Simulation summary

When In-site Cd (CdIn) in tetragonal AuAg2In in No. 119 (sublattice concentration 1/8) is calculated with r2SCAN (remark: doubtful: the k-mesh, or the interpolation on it, may be too coarse), the a-axis length is 4.199 angstrom and the unit-cell edge length c is 8.300 angstrom.

When a neutral C vacancy in CrNbCN in P4/mmm (32-atom cell, from the pure elements) is calculated with PBEsol, the formation energy is 0.37 eV.

We ran PBEsol on triclinic SnTiO3 in No. 2 (remark: doubtful: it relaxed to a cell whose proportions differ from the given one's by over 8%) and found that its calculated maximum gap around the Fermi energy is 2.024 eV and its calculated highest occupied to lowest unoccupied eigenvalue gap is 2.024 eV. When SnTiO3 (R-3) is measured, the band gap is 1.82 eV (powder, diffuse reflectance).

We ran HSE06 on a neutral vanadium antisite on the Au site in tetragonal V2MoAu in No. 123 (32-atom simulation cell, with respect to the elemental phases) (remark: doubtful: it includes the strain energy of another functional's geometry) and found that its formation energy is -0.21 eV.

We ran PBEsol on tetragonal FePt2Ni(100) in No. 119 (5.6-Å-thick slab) and found that its surface energy σ is 2.42 J/m^2.

When cubic Ag3Te(311) in No. 221 (7.7-Å-thick slab) is calculated with r2SCAN, the surface energy σ is 0.20 J/m^2.

We ran r2SCAN on P substituting for O (2-fold site) in PdHgRh2O6 in Cmmm (1 in 18) and found that its a-axis length is 7.363 angstrom, its b lattice parameter is 10.45 angstrom, its unit-cell edge length c is 3.088 angstrom, its mean dopant–neighbour distance over the 2 closest atoms is 2.142 angstrom and its change in average atomic volume is 3.094 %.

We ran HSE06 on a (100) film of SrS3 (about 13 Å thick, with O for the outermost S) (remark: doubtful: the cells may differ in a second way, such as a distortion that only some of them made, so their differences needn't come from the stated change) and found that its conduction band minimum below the vacuum level is 2.50 eV.